Simulation summary

[DFT-r2SCAN] hexagonal Ti4N2PSe (P-6m2, #187): volume = 12.6 Å^3/atom
[r2SCAN+D3(BJ)] GaBP2 (R3m), +1.5% uniaxial strain along [1-100]: volume = 15.8 Å^3/atom
[PET-MAD-S 1.6 (machine-learned potential)] orthorhombic silicon dioxide (Ibam, #72): volume = 12.9 Å^3/atom [experimental value: SiO2 (P3221): volume = 12.55 Å³/atom (diffraction)]
[DFT-r2SCAN] triclinic CsVOBrCl3 (P1, #1), -1% biaxial strain in the (100) plane: volume = 28.8 Å^3/atom
[HSE06+D3] orthorhombic chlorine (Cmce, #64), at 2 GPa: volume = 25.1 Å^3/atom [experimental value: Cl (Cmce) at ambient pressure: volume = 29.05 Å³/atom (diffraction)]
[DFT-r2SCAN] rhombohedral AlVCl6 (R-3, #148): volume = 20.9 Å^3/atom
[HISS+SOC] tetragonal Ta2Al3 (P4/m, #83): volume = 16.1 Å^3/atom
[DFT-HSE06] tetragonal Hf4PbGeAs6 (I-42m, #121): volume = 19.6 Å^3/atom
[SevenNet-0 (machine-learned potential)] hexagonal CdLaSn (P6_3/mmc, #194): volume = 28.9 Å^3/atom
[r2SCAN+SOC] BaSr3Zn2 (P4mm), +2% uniaxial strain along [001]: volume = 39.4 Å^3/atom
[MACE-MPA-0 (machine-learned potential)] tetragonal GdSnN (P4/nmm, #129), at 1 GPa: volume = 21.6 Å^3/atom
[DFT-HSE06] orthorhombic MnPt2 (Immm, #71) (remark: not the ground state): volume = 15.4 Å^3/atom
[DFT-r2SCAN] triclinic Ba4As5P7 (P1, #1): volume = 27.0 Å^3/atom
[DFT-r2SCAN] orthorhombic RbBeCl3 (Cmc2_1, #36), +1.6% uniaxial strain along [001]: volume = 27.2 Å^3/atom
[r2SCAN+rVV10] cubic PdNi (Pm-3m, #221): volume = 12.8 Å^3/atom
[DFT-PBEsol] triclinic Si3GeO8 (P1, #1): volume = 15.5 Å^3/atom